rhombohedral ordered Cd0.5Zn0.5S in No. 160, (11-20) surface, 6.0 Å film by PBE+D3(BJ) -> VBM depth below vacuum 5.96 eV
orthorhombic PdPtSiGe in No. 26 by LAK (remark: doubtful: it includes the strain energy of another functional's geometry) -> heat of formation -0.38 eV per atom
monoclinic ordered Ga0.875Al0.125Sb0.125P0.25As0.625 in No. 6 by PET-MAD-S 1.6 (machine-learned potential) -> bulk modulus B0 65 GPa
rhombohedral TiFeO3 in No. 155 by MACE-MPA-0 (machine-learned potential) -> bulk modulus B0 165 GPa; vs measured: TiFeO3 (ilmenite, R-3): bulk modulus 177 GPa (single crystal, isothermal, K' assumed 4, diamond anvil cell XRD)
TaMo2ReS8 in Pmm2, neutral Re interstitial, 24-atom cell, from the pure elements by rev-vdW-DF2 -> defect formation energy 4.55 eV
rock-salt sodium bromide, (110) surface, 10.5 Å film by PBE -> theoretical band gap Eg 3.66 eV; vs measured: bulk NaBr (NaCl structure, Fm-3m): band gap 7.5 eV (approximate value)
rhombohedral GaAlO3 in No. 155, oxygen-site fluorine (site 1 of 2), 4.17% F by PBEsol -> lattice parameter along the a axis 4.931 angstrom, unit-cell parameter c 13.30 angstrom, average bond length at the dopant site (4 nearest neighbors) 2.091 angstrom, change in average atomic volume 2.210 %
trigonal Zr2CN in No. 164, neutral carbon vacancy (site 1 of 2), 36-atom cell, from the pure elements by MACE-MPA-0 (machine-learned potential) -> defect formation energy 1.37 eV
orthorhombic ordered W0.25Mo0.75Se2 in No. 25, molybdenum-site iron (site 2 of 3), 1 in 6 by PBE -> net spin magnetic moment per cell 2 Bohr magnetons, largest on-site spin moment 2.020 Bohr magnetons
orthorhombic TaMoS4 in No. 59 by PBE (remark: doubtful) -> electronic density of states near the Fermi level (within about 0.4 eV) 0.422 states/eV per atom
trigonal SrCd2Sb2 in No. 164 by PET-MAD-S 1.6 (machine-learned potential) -> mean atomic volume 30.7 Å^3/atom; vs measured: volume 30.04 Å³/atom (diffraction)
tetragonal Ba3GeO5 in No. 140, neutral barium vacancy (10-fold site), 36-atom cell, from the pure elements by LDA -> defect formation energy 7.78 eV
orthorhombic tin(II) sulfide (SnS) in No. 62, (010) surface, 6.0 Å film by HSE03 -> VBM depth below vacuum 5.11 eV; vs measured: SnS (Pnma): ionisation energy 4.71 eV (single crystal, 300 K, XPS)
hexagonal Mo3CrN4 in No. 187, chromium-site manganese, 1 in 4 by r²SCAN -> electronic density of states near the Fermi level (within about 0.4 eV) 0.410 states/eV per atom, DOS spin polarization near EF 13.01 %, largest on-site spin moment 3.342 Bohr magnetons
nitratine (sodium nitrate) in No. 167, neutral nitrogen vacancy, 40-atom cell by HSE06@PBE (remark: doubtful) -> theoretical largest energy gap near the Fermi level 3.315 eV
cubic ordered CdTe0.75Se0.125S0.125 in No. 216 by HSE06@PBE -> theoretical band gap Eg 1.31 eV
monoclinic ordered AgMg2GaSe3.5S0.5 in No. 6 by mBJ (remark: doubtful) -> hole effective mass mh* harmonically averaged over directions 1.654 m_e
monoclinic ordered Zr0.5Ti0.5Si in No. 11 by PBE -> electronic density of states near the Fermi level (within about 0.4 eV) 0.392 states/eV per atom
rhombohedral HfTaO4 in No. 166, (11-20) surface, 7.1 Å film by PW91 -> E_vac − EF 2.93 eV
A15 Nb3Si in Pm-3n by PBEsol -> longitudinal wave speed cL in a polycrystal 6.329 km/s, transverse acoustic velocity vT in polycrystalline form 3.374 km/s, ΘD (elastic) 443.8 K; vs measured: Debye temperature 310 K (A15)
cubic CaMgGe in No. 216, (110) surface, 4.8 Å film by HSE06@PBE -> VBM depth below vacuum 3.46 eV
rhombohedral CoNiSi4 in No. 166, neutral antisite silicon on the cobalt sublattice, 24-atom cell, from the pure elements by LDA -> defect formation energy 3.80 eV
NiFe, thin film exposing the (110) face, about 10 Å thick, with Al for the outermost Fe by WC -> electronic density of states near the Fermi level (within about 0.2 eV) 0.721 states/eV per atom, largest on-site spin moment 2.529 Bohr magnetons
rhombohedral aluminum (Al) in No. 166, (10-11) surface, 5.8 Å film by PBEsol -> E_vac − EF 4.35 eV; vs measured: Al (fcc, Fm-3m): work function 4.19 eV